DFT results

compound & symmetry & case & functional & volume [Å³ per atom] & experiment \\
\hline
LaYIn2Bi4 & Pm & - & r²SCAN+rVV10 & 30.1 & - \\
MoO3 & R3c & - & r2SCAN & 13.5 & MoO3 (Pnma): volume = 12.68 Å³/atom (293 K, diffraction) \\
Be4Al & I4/m & - & r2SCAN & 9.9 & - \\
GdTaON2 & Pna2_1 & - & r2SCAN & 12.6 & - \\
LaMg2Pd & Cmcm & - & r2SCAN & 23.8 & - \\
Tl2GeS4 & P21/c & - & r²SCAN+rVV10 & 26.5 & - \\
BaSnGe & Pnma & no spin & r2SCAN & 34.7 & - \\
pyrite-type GeN2 & - & - & r2SCAN & 8.5 & - \\
Ag3TaS4 & P-43m & - & r2SCAN & 28.1 & - \\
B1 CaPo & - & - & r²SCAN+rVV10 & 34.4 & - \\
pyrochlore Ca2Ta2O7 & - & - & r2SCAN & 12.9 & volume = 12.67 Å³/atom (diffraction) \\
Be2C & Fm-3m & - & r²SCAN+rVV10 & 6.7 & volume = 6.77 Å³/atom (diffraction) \\
Ti2Si2O7 & C2/m & - & r²SCAN+U & 11.1 & - \\
Ru2OsGa3Al3 & P4/nmm & - & r2SCAN & 13.9 & - \\
Al2GeS & I-42d & - & HSE06 & 21.9 & - \\
GeMoO4 & Cmmm & - & r2SCAN & 10.2 & - \\